Calculated properties

According to MS2, cubic ordered GeTe₀.₇₅S₀.₂₅ in Pm-3m, no. 221 has a ΔEf of -0.04 eV/atom.
According to PET-OMat-S+D3(BJ) (machine-learned potential), monoclinic ordered Sb₂Se₀.₅Te₂.₅ in C2/m, no. 12 has a ΔEf of -0.16 eV/atom.
According to WC, monoclinic In₅Ga₃P₃Sb₅ in Pm, no. 6 (remark: doubtful: it includes the strain energy of another functional's geometry) has a ΔEf of -0.09 eV/atom.
According to DFT (PBE), monoclinic Mg₅Zn₂O₇ in C2/m, no. 12 (remark: doubtful: it includes the strain energy of another functional's geometry) has a ΔEf of -2.32 eV/atom.
According to DFT (PBE), triclinic Ge₂SnSiO₈ in P1, no. 1 has a ΔEf of -1.81 eV/atom.
According to revTPSS, marcasite-type RuSb2 in Pnnm (remark: doubtful: it includes the strain energy of another functional's geometry) has a ΔEf of -0.28 eV/atom. Measurements on it find a formation enthalpy of -50.39 kJ/mol (powder, high-temperature direct synthesis calorimetry).
At the SevenNet-0 (machine-learned potential) level, trigonal ScGe₂SbS₅ in P3m1, no. 156 (remark: doubtful: it includes the strain energy of another functional's geometry) shows a ΔEf of -0.63 eV/atom.
At the PET-OMat-S (machine-learned potential) level, Mg5ZnCdSe7 in Imm2 shows a ΔEf of -1.00 eV/atom.
According to WC, orthorhombic Ga₃AsN₂ in Cmc2₁, no. 36 (remark: doubtful: it includes the strain energy of another functional's geometry) has a ΔEf of -0.29 eV/atom.
At the DFT (PBE) level, a 2D form of monoclinic ZrSnN₂Cl₂ in C2/m, no. 12 (1 layer) (remark: doubtful: it includes the strain energy of another functional's geometry) shows a ΔEf of -0.97 eV/atom.
At the LAK level, monoclinic ordered Ti₀.₆Zr₀.₄N in C2/m, no. 12 (remark: doubtful: it includes the strain energy of another functional's geometry) shows a ΔEf of -1.74 eV/atom.
According to PET-MAD-S 1.6+D3(BJ) (machine-learned potential), orthorhombic WMoSe₂Te₂ in Imm2, no. 44 has a ΔEf of -0.43 eV/atom.